{"formula": "Ag2HgGeSSe3", "sg": "Cm", "case": "+1% biaxial strain in the (001) plane", "xc": "PET-OMAD-S (machine-learned potential)", "lowest optical phonon at the zone centre (negative if imaginary) [cm⁻¹]": 23.23}
{"formula": "IrAuS2", "sg": "#166", "xc": "HSE06", "energy of formation [eV per atom]": -0.5}
{"formula": "AlTi2W", "sg": "#131", "xc": "r2SCAN", "density [g/cm³]": 7.979, "mean distance to the nearest neighbour [Å]": 2.557, "lattice constant a [Å]": 4.994, "lattice constant c [Å]": 5.116, "mean distance from the Ti site to its 14 nearest neighbours [Å]": 2.931}
{"formula": "Al2Ga3TlAs6", "sg": "#156", "xc": "PBEsol", "remark": "without LO-TO splitting", "top optical phonon [cm⁻¹]": 362}
{"formula": "Fe2Sr2OS2Cl2", "sg": "#139", "xc": "HSE06", "bulk modulus [GPa]": 63}
{"formula": "Cu3Pt", "sg": "#194", "xc": "HSEsol", "density of states within about 0.2 eV of the Fermi level [states/eV per atom]": 0.201}
{"formula": "NiAsTe", "sg": "#31", "xc": "PBEsol", "bulk modulus [GPa]": 107}
{"formula": "nickel monoaluminide (NiAl)", "sg": "#12", "experimental value": "NiAl (Pm-3m): density = 5.86 g/cm³", "xc": "r2SCAN", "density [g/cm³]": 5.965, "mean distance to the nearest neighbour [Å]": 2.439, "lattice constant a [Å]": 8.703, "lattice constant b [Å]": 2.834, "lattice constant c [Å]": 4.052, "β of the conventional cell [°]": 107.3}
{"formula": "MoW2B2", "sg": "#127", "xc": "PBEsol", "volume [Å³ per atom]": 11}
{"formula": "Y4SrBa2O9", "sg": "#146", "xc": "PBEsol", "remark": "doubtful", "hole mass (harmonic mean over directions) [m_e]": 2.450}
{"formula": "AgPtRu2", "sg": "#47", "xc": "r2SCAN-L", "density of states within about 0.2 eV of the Fermi level [states/eV per atom]": 1.295, "mean Fermi velocity [10⁵ m/s]": 3.024}
{"formula": "LuY2N3", "sg": "Imm2", "xc": "SevenNet-0+D3(BJ) (machine-learned potential)", "shear modulus (Hill average) [GPa]": 40.77, "Young's modulus (Hill average) [GPa]": 110.3, "Poisson's ratio (Hill average)": 0.353, "longitudinal speed of sound in a polycrystal [km/s]": 5.397, "transverse speed of sound in a polycrystal [km/s]": 2.574, "elastic Debye temperature [K]": 330.4}
{"formula": "InLi2Ca", "sg": "#225", "case": "on the lattice of CaAu2In", "xc": "optB88-vdW", "density of states within about 0.2 eV of the Fermi level [states/eV per atom]": 0.674, "mean Fermi velocity [10⁵ m/s]": 3.936}
{"formula": "hafnium oxide (HfO2)", "sg": "#29", "case": "-2% uniaxial strain along [010]", "experimental value": "unstrained HfO2 (P21/c): volume = 11.53 Å³/atom (diffraction)", "xc": "vdW-DF", "volume [Å³ per atom]": 12}
{"formula": "Cd4Mo", "sg": "#229", "xc": "r2SCAN", "volume [Å³ per atom]": 27}
{"formula": "IrCrTa2", "sg": "#123", "case": "-3.6% biaxial strain in the (001) plane, other dimensions held", "xc": "HSE06", "density of states within about 0.2 eV of the Fermi level [states/eV per atom]": 0.356, "mean Fermi velocity [10⁵ m/s]": 4.886}